{"compound": "Rb3AlSb2", "space_group": "Ibam", "method": "HSE06 hybrid DFT", "calculated lowest direct bandgap [eV]": 1.22}
{"compound": "SrGe3O6", "space_group": "P-31c", "method": "r2SCAN meta-GGA", "mass per unit volume [g/cm³]": 5.19, "energy relative to competing phases [meV atom⁻¹]": 155, "atomization energy per atom [eV atom⁻¹]": 4.98}
{"compound": "WSi2", "space_group": "Cmcm", "method": "DFT (PBE)", "atomic volume [A^3/atom]": 15.1, "lab value": "WSi2 (I4/mmm): volume 13.48 Å³/atom (diffraction)"}
{"compound": "V3O5", "space_group": "Cmcm", "method": "r2SCAN+U", "mass per unit volume [g/cm³]": 4.32, "energy relative to competing phases [meV atom⁻¹]": 12, "density of states at the Fermi energy [per eV per atom]": 0.27, "lab value": "V3O5 (low-temperature phase, P2/c): density 4.72 g/cm³ (298 K, calculated from X-ray cell)"}
{"compound": "Dy2CoTcO6", "space_group": "P21/c", "method": "r2SCAN meta-GGA", "remark": "4f moments left out", "maximum local magnetic moment [Bohr magnetons]": 1.57, "Js [T]": 0.00, "min(E_non-FM) − EFM [meV per magnetic atom]": -69.2}
{"compound": "LaInSiO5", "space_group": "C2/c", "method": "HSE06 hybrid DFT", "formation energy from the elements [eV atom⁻¹]": -2.77}
{"compound": "CuZn2AlSe4", "space_group": "I-4", "method": "r2SCAN meta-GGA", "atomic volume [A^3/atom]": 22.2}
{"compound": "K2WO3S", "space_group": "C2/m", "method": "r2SCAN meta-GGA", "atomic volume [A^3/atom]": 20.6}
{"compound": "NiWN2", "space_group": "P63/mmc", "system": "no spin", "method": "r2SCAN meta-GGA", "formation energy from the elements [eV atom⁻¹]": -0.22}
{"compound": "Ca2CrMoO6", "space_group": "P21/c", "method": "r2SCAN meta-GGA", "calculated electronic band gap [eV]": 0.00}
{"compound": "NaLiMo2S4", "space_group": "P-1", "method": "r2SCAN meta-GGA", "net magnetization [μB/atom]": 0.00}
{"compound": "Si6C8N3F15", "space_group": "P3", "method": "r2SCAN+rVV10", "mass per unit volume [g/cm³]": 2.48, "energy relative to competing phases [meV atom⁻¹]": 46, "atomization energy per atom [eV atom⁻¹]": 5.87}